Ni3Pd (P4/mmm, #123) (-2.4% uniaxial deformation along [110]) was studied in DFT (PBE), where its lattice parameter a equals 2.595 Å, its length of lattice vector c equals 14.31 Å, its density ρ equals 9.735 g/cm^3, its average nearest-neighbour interatomic distance equals 2.506 Å, its d_min(Ni–first shell) equals 2.451 Å and its distance from Ni to its farthest first-shell neighbor equals 2.675 Å.
Within DFT (PBE), Cd2SbCl (P3m1) is found to have a lowest ω_opt(Γ) (< 0 if imaginary) of 20.00 cm⁻¹.
Within r2SCAN meta-GGA, Ga3AlSb2As2 (Pmm2) (+3% biaxial strain in the (100) plane, other dimensions held) is found to have an average nearest-neighbour interatomic distance of 2.586 Å, a d_min(Al–first shell) of 2.523 Å and a distance from Al to its farthest first-shell neighbor of 2.696 Å.
ZrSiGe2 (P-4m2, #115) was studied in DFT (PBEsol), where its N(E) within ~0.2 eV of EF equals 0.623 states/eV per atom and its ⟨vF⟩ equals 2.988 10⁵ m/s.
GeS (P63mc, #186) was studied in r2SCAN meta-GGA, where its calculated smallest direct gap equals 1.724 eV. In experiments on GeS (Pnma), the smallest direct gap is 1.7 eV (single crystal, 20 K, photoreflectance).
Within HSE06@PBE, ordered Mg0.125Cd0.5Zn0.375O (Pm, #6) (uniaxially strained by +2.4% along [001], zero transverse strain) is found to have a calculated smallest direct gap of 1.744 eV.
Ba2TiSi2O8 (P4bm) was studied in r²SCAN+rVV10 (remark: doubtful: it includes the strain energy of another functional's geometry), where its formation energy equals -3.4 eV atom⁻¹.
Within r2SCAN meta-GGA, zinc-blende GaBi (F-43m) (-3% biaxial strain in the (110) plane, other dimensions held) is found to have a N(E) within ~0.2 eV of EF of 0.059 states/eV per atom.
Within rev-vdW-DF2, Sb2O2Te (R3m, #160) is found to have a V/N of 20 Å³/atom.
NbW2MoS8 (P-6m2) was studied in PBE+D3(BJ) (remark: doubtful), where its N(E) within ~0.4 eV of EF equals 0.186 states/eV per atom.
GaInO3 (R32, #155) (-1% isotropic strain within the (11-20) plane) was studied in PET-OMAD-S (machine-learned potential), where its V/N equals 11 Å³/atom. Experimentally, unstrained GaInO3 (P63/mmc) has a volume of 11.42 Å³/atom (diffraction).
Fe2P-type BaCl2 (-1% uniaxial deformation along [11-20]) was studied in DFT (PBEsol) (remark: without LO-TO splitting), where its highest optical phonon frequency at Γ equals 222 cm⁻¹.
Within PBE+D3(BJ), ordered ZnGeSe1.5Te1.5 (Cm, #8) (remark: doubtful) is found to have a N(E) within ~0.2 eV of EF of 0.347 states/eV per atom.
BeNaKF4 (P63, #173) was studied in r2SCAN meta-GGA (remark: doubtful), where its mh* (harmonic average over directions) equals 5.764 m0.
orthorhombic Ni2Si (-0.5% uniaxial deformation along [001]) was studied in PET-OMAD-S (machine-learned potential), where its V/N equals 11 Å³/atom. Experiment gives unstrained Ni2Si (Pnma) a volume of 10.92 Å³/atom (diffraction).
Within PET-MAD-S 1.6 (machine-learned potential), GaInNAs (P3m1, #156) (+1.6% isotropic strain within the (0001) plane) is found to have a strain-induced change in total energy of 2.795 meV per atom and an average in-plane stress (tensile positive) of 1.487 GPa.